compound, symmetry, case, method, remark, result, experimental value
half-Heusler ZrCoBi, -, "ε_[001] = -0.5%, uniaxial", GW (G₀W₀@PBEsol), -, calculated band gap 1.18 eV, -
LuHfNbAl, Pmm2, -, PET-OMat-S (machine-learned potential), -, lowest optical phonon at the zone centre (negative if imaginary) 60.21 cm⁻¹, -
ordered Sn0.5Ge0.5O2, "Cmmm, no. 65", (010)-plane biaxial strain: +3%, rigid-ion Morse (force field), without LO-TO splitting, highest zone-center phonon 873 cm⁻¹, -
yttrium orthoaluminate, "R-3, no. 148", 4.5 GPa, GGA-PBEsol, -, volume 10.9 Å³ per atom, YAlO3 (P63/mmc) at ambient pressure: volume 12.34 Å³/atom (diffraction)
silver zinc tin sulfide, "I-42m, no. 121", "under biaxial strain of +2.4% in the (100) plane, other dimensions fixed", GGA-PBEsol, -, mean distance to the nearest neighbour 2.431 Å; shortest distance from Zn to its first shell of neighbours 2.381 Å; longest distance from Zn to its first shell of neighbours 2.381 Å, -
PbTiCSn, "P3m1, no. 156", -, PET-OMat-S (machine-learned potential), doubtful: it includes the strain energy of another functional's geometry, formation energy 0.36 eV per atom, -
boron phosphide, "P63/mmc, no. 194", -, DFT-LDA, doubtful: it includes the strain energy of another functional's geometry, energy relative to the zinc blende structure 1118 meV/atom, -
SiS2, P42/nmc, on the lattice of GeS2, PBE+D3(BJ), -, mean distance to the nearest neighbour 2.185 Å; mean distance from the Si site to its 4 nearest neighbours 2.185 Å, -